{"formula": "PbZn5STe5", "sg": "P3m1", "xc": "PET-MAD-S 1.6 (machine-learned potential)", "remark": "without LO-TO splitting", "ω_max(Γ) [cm⁻¹]": 283}
{"formula": "In2TeO", "sg": "Ama2", "xc": "MACE-MPA-0 (machine-learned potential)", "remark": "doubtful: it relaxed to a cell whose proportions differ from the given one's by over 8%; without LO-TO splitting", "ω_max(Γ) [cm⁻¹]": 490}
{"formula": "Mg5Zn2O7", "sg": "C2/m", "xc": "MACE-MPA-0+D3(BJ) (machine-learned potential)", "remark": "without LO-TO splitting", "ω_max(Γ) [cm⁻¹]": 573}
{"formula": "SiGe", "sg": "Imm2", "case": "-2.25% biaxial strain in the (100) plane", "observed": "Si0.5Ge0.5 (diamond-type random alloy, Fd-3m): highest zone-centre phonon 490 cm⁻¹ (film, 300 K, Raman scattering)", "xc": "GFN1-xTB (tight binding)", "remark": "without LO-TO splitting", "ω_max(Γ) [cm⁻¹]": 441}
{"formula": "In3GaN2As2", "sg": "P-4m2", "xc": "DFT (PBEsol)", "remark": "without LO-TO splitting", "ω_max(Γ) [cm⁻¹]": 450}
{"formula": "Al3As2Sb", "sg": "Imm2", "case": "+2% uniaxial strain along [010]", "xc": "MACE-MPA-0 (machine-learned potential)", "remark": "without LO-TO splitting", "ω_max(Γ) [cm⁻¹]": 318}
{"formula": "YF3", "sg": "Pm-3m", "case": "started as R32", "observed": "YF3 (Pnma): highest zone-centre phonon 514 cm⁻¹ (295 K, polarized Raman)", "xc": "DFT (PBEsol)", "remark": "without LO-TO splitting", "ω_max(Γ) [cm⁻¹]": 426}
{"formula": "Ge2SSe", "sg": "Pmmn", "xc": "DFT (PBE)", "remark": "without LO-TO splitting", "ω_max(Γ) [cm⁻¹]": 247}
{"formula": "R8 Si", "sg": "R-3", "observed": "Si (diamond, Fd-3m): highest zone-centre phonon 15.56 THz, or 519 cm⁻¹ (Raman spectroscopy)", "xc": "PET-MAD-S 1.6 (machine-learned potential)", "remark": "without LO-TO splitting", "ω_max(Γ) [cm⁻¹]": 478}
{"formula": "MoS2", "case": "free-standing 2D crystal, -0.8% uniaxial strain in its plane, at right angles to a shortest lattice vector", "xc": "DFT-LDA", "remark": "without LO-TO splitting", "ω_max(Γ) [cm⁻¹]": 478}
{"formula": "Na2BaNCl", "sg": "P4/mmm", "xc": "DFT (PBEsol)", "remark": "without LO-TO splitting", "ω_max(Γ) [cm⁻¹]": 385}
{"formula": "Mg3Zn2CdS3Se3", "sg": "P31m", "case": "+1.2% uniaxial strain along [0001]", "xc": "DFT (PBEsol)", "remark": "without LO-TO splitting", "ω_max(Γ) [cm⁻¹]": 339}
{"formula": "Zn2SSe", "sg": "P-4m2", "case": "+2.4% biaxial strain in the (110) plane, other dimensions held", "xc": "revPBE+D3", "remark": "without LO-TO splitting", "ω_max(Γ) [cm⁻¹]": 296}
{"formula": "KNaI2", "sg": "R-3m", "case": "+1.5% biaxial strain in the (0001) plane", "xc": "PET-MAD-S 1.6 (machine-learned potential)", "remark": "without LO-TO splitting", "ω_max(Γ) [cm⁻¹]": 147}
{"formula": "hcp La", "sg": "P6_3/mmc", "case": "-1.6% biaxial strain in the (0001) plane", "xc": "DFT (PBEsol)", "remark": "without LO-TO splitting", "ω_max(Γ) [cm⁻¹]": 81}
{"formula": "CoV2", "sg": "Fm-3m", "xc": "DFT (PBEsol)", "remark": "without LO-TO splitting", "ω_max(Γ) [cm⁻¹]": 247}
{"formula": "CdZn3Se2Te2", "sg": "Pm", "xc": "Stillinger-Weber (force field)", "remark": "without LO-TO splitting", "ω_max(Γ) [cm⁻¹]": 305}
{"formula": "cubic PbTiO3", "sg": "Pm-3m", "case": "at 12 GPa", "observed": "PbTiO3 (tetragonal, P4mm) at ambient pressure: highest zone-centre phonon 794 cm⁻¹ (single crystal, A1(LO3) mode, Raman)", "xc": "DFT (PBE)", "remark": "without LO-TO splitting", "ω_max(Γ) [cm⁻¹]": 526}
{"formula": "HfZr3O8", "sg": "Pmm2", "xc": "PET-OMat-S (machine-learned potential)", "remark": "without LO-TO splitting", "ω_max(Γ) [cm⁻¹]": 685}
{"formula": "MgZn3S4", "sg": "P3m1", "case": "+3% biaxial strain in the (0001) plane", "xc": "DFT (PBEsol)", "remark": "without LO-TO splitting", "ω_max(Γ) [cm⁻¹]": 370}
{"formula": "Ga6PN5", "sg": "P31m", "xc": "DFT (PBEsol)", "remark": "without LO-TO splitting", "ω_max(Γ) [cm⁻¹]": 647}
{"formula": "In2GaAl2P5", "sg": "R3m", "case": "+2.4% uniaxial strain along [1-100]", "xc": "DFT (r2SCAN)", "remark": "without LO-TO splitting", "ω_max(Γ) [cm⁻¹]": 457}
{"formula": "CdI2-type HfSe2", "xc": "DFT-LDA", "remark": "without LO-TO splitting", "ω_max(Γ) [cm⁻¹]": 221}
{"formula": "NbVN2", "sg": "Pmm2", "xc": "SevenNet-l3i5 (machine-learned potential)", "remark": "without LO-TO splitting", "ω_max(Γ) [cm⁻¹]": 605}